{"compound": "Ba2EuSbO6", "space_group": "Fm-3m", "method": "revPBE", "formation energy [eV/atom]": -2.3}
{"compound": "cubic KTaO3", "space_group": "Pm-3m", "method": "PBE", "a-axis lattice constant [Å]": 4.025, "measured": "a = 3.989 Å (single crystal)"}
{"compound": "monoclinic Tl2Te", "space_group": "C2/c", "method": "MACE-MPA-0 (a learned potential that was trained on PBE), at its own relaxed structure and not DFT's", "volume [A^3/atom]": 36, "measured": "volume = 32.68 Å³/atom (293 K, diffraction)"}
{"compound": "BaPd(IO3)4", "space_group": "P1", "system": "on the r2SCAN structure", "method": "G0W0@PBE", "calculated bandgap [eV]": 3.8, "measured": "band gap = 1.97 eV (UV-vis diffuse reflectance)"}
{"compound": "C15 Laves phase TaV2", "method": "HSEsol", "formation energy [eV/atom]": -0.2}
{"compound": "BGO (Bi4Ge3O12)", "method": "optB88-vdW", "stiffness matrix element C33 [GPa]": 119, "stiffness matrix element C44 [GPa]": 40.3, "stiffness matrix element C66 [GPa]": 40.3, "measured": "C44 = 43.6 GPa (single crystal, 298 K)"}
{"compound": "hexagonal PbFe12O19", "space_group": "P63/mmc", "method": "LAK", "formation energy [eV/atom]": -1.8}
{"compound": "perovskite NdScO3", "method": "B3LYP", "total (electronic + ionic) dielectric constant": 25, "measured": "static permittivity = 27 (perovskite, polycrystal)"}